Simulation summary

DFT (r2SCAN) predicts that Ba2ScO4 in I4/mmm, No. 139 has a V/N of 16.6 Å³ per atom.
MACE-MPA-0 (machine-learned potential) gives BaZrPbO5 in C2/c, No. 15 a V/N of 17.4 Å³ per atom.
rev-vdW-DF2 gives CuGeIn2O5 in P3m1 a V/N of 12.6 Å³ per atom.
MACE-MPA-0 (machine-learned potential) gives Mg6MnAs2 in P-62c (remark: not the ground state) a V/N of 20.1 Å³ per atom.
DFT (r2SCAN) gives ScGaAl2N4 in C2/m a V/N of 9.4 Å³ per atom.
DFT (LDA) predicts that CoGaGe in P4/nmm, No. 129 (remark: doubtful) has a V/N of 13.6 Å³ per atom.
DFT-PBEsol gives Fe10MnCo in P-1, No. 2 a V/N of 10.9 Å³ per atom.
DFT-PBEsol predicts that LiRuO3 in P2_1/m, No. 11 has a V/N of 11.6 Å³ per atom.
DFT (r2SCAN) gives Sr3GeO in Pnma (at 6 GPa) a V/N of 23.5 Å³ per atom. Measurements on Sr3GeO (Pnma) at ambient pressure find a volume of 25.73 Å³/atom (diffraction).
BLYP gives CdSn5Te6 in C2/m (+2% biaxial strain in the (001) plane) a V/N of 36.2 Å³ per atom.
DFT-PBEsol predicts that CuScF4 in P-43m, No. 215 (4 GPa) has a V/N of 14.8 Å³ per atom.
DFT-PBEsol gives CaPt2Au4 in I4/mmm (-2.4% uniaxial strain along [110]) a V/N of 18.0 Å³ per atom.
DFT-PBEsol predicts that NbO in Pm-3m, No. 221 ([111] axis strained uniaxially by +1.5%) has a V/N of 12.3 Å³ per atom. When unstrained NbO (Pm-3m) is measured, the volume is 12.44 Å³/atom (diffraction).
DFT (r2SCAN) gives RhAgNiAl5 in P3m1 a V/N of 15.1 Å³ per atom.
DFT-PBEsol predicts that Ag3BiSe4 in P-43m, No. 215 has a V/N of 27.3 Å³ per atom.
DFT-PBEsol predicts that HfZr3Co4Pt4In4 in P-43m, No. 215 has a V/N of 16.4 Å³ per atom.
DFT (r2SCAN) predicts that BaLaFeHfO6 in I-4, No. 82 (remark: not the ground state) has a V/N of 13.2 Å³ per atom.
DFT (r2SCAN) gives Sc5Ag4In in P4/mmm, No. 123 a V/N of 20.5 Å³ per atom.
r2SCAN+rVV10 predicts that HfSi4C3Ge2 in Imm2 has a V/N of 14.5 Å³ per atom.
hybrid DFT (HSE06) predicts that Na2ScH5 in P4/mmm, No. 123 has a V/N of 16.1 Å³ per atom.
PET-OMAD-S+D3(BJ) (machine-learned potential) gives C4H8N10O8 in P-1 (+1.5% biaxial strain in the (001) plane) a V/N of 9.8 Å³ per atom. When unstrained C4H8N10O8 (P-1) is measured, the volume is 9.79 Å³/atom (296 K, diffraction).
r2SCAN+D3(BJ) gives laitakarite (Bi4Se3) in R-3m (-2.4% uniaxial strain along [0001]) a V/N of 30.3 Å³ per atom. Experimentally, unstrained Bi4Se3 (R-3m) has a volume of 30.08 Å³/atom (diffraction).
OFR2 gives rutile-type WO2 (1.5 GPa) a V/N of 11.0 Å³ per atom. When WO2 (P21/c) at ambient pressure is measured, the volume is 11.09 Å³/atom (diffraction).
DFT (r2SCAN) predicts that In3N2P in Cmc21 has a V/N of 18.4 Å³ per atom.
optPBE-vdW predicts that In5AlP3Sb3 in P3m1, No. 156 has a V/N of 30.6 Å³ per atom.
DFT (r2SCAN) predicts that Pb2CdS2Se in C2 has a V/N of 25.4 Å³ per atom.
DFT (r2SCAN) predicts that MnPt4Li3 in Pmmm, No. 47 has a V/N of 13.8 Å³ per atom.
hybrid DFT (HSE06) gives Al5NAs2Bi2 in R3m, No. 160 a V/N of 23.5 Å³ per atom.
DFT (LDA) gives C26H10N4 in P-1 (at 4 GPa) a V/N of 8.5 Å³ per atom. As measured, C26H10N4 (P-1) at ambient pressure has a volume of 12.45 Å³/atom (100 K, diffraction).
HSE06+D3 gives C4H10N2O2 in Pnma a V/N of 9.4 Å³ per atom. Experimentally, C4H10N2O2 (Pnma) has a volume of 10.03 Å³/atom (293 K, diffraction).
optB88-vdW gives CsZnP in P-6m2 a V/N of 28.2 Å³ per atom.
r2SCAN+D3(BJ) predicts that InSb4Te7 in P-3m1, No. 164 ((0001)-plane biaxial strain: +1.6%) has a V/N of 32.4 Å³ per atom.